First-principles data

LDA predicts that hexagonal ZrCu2Pb (P6_3/mmc) has a reflectance (589 nm) of 60.53 %, a refractive index n (λ = 589 nm) of 4.681, an extinction coefficient k at 589 nm of 3.894, a refractive index n (λ = 193 nm) of 1.243 and an extinction coefficient k at 193 nm of 2.495.

When TeO2 (P41212) is measured, the formation enthalpy is -322.7 kJ/mol. r²SCAN+D3(BJ) predicts that monoclinic tellurium dioxide (C2/c) has a ΔHf of -1.16 eV per atom.

mBEEF predicts that HfZr3Co4Pt4In4 (P-43m) (remark: doubtful: it includes the strain energy of another functional's geometry) has a ΔHf of -0.77 eV per atom.

r²SCAN gives tetragonal AgIn3Sb3 (I4mm) (at 6 GPa) an atomic volume of 23.3 Å^3/atom.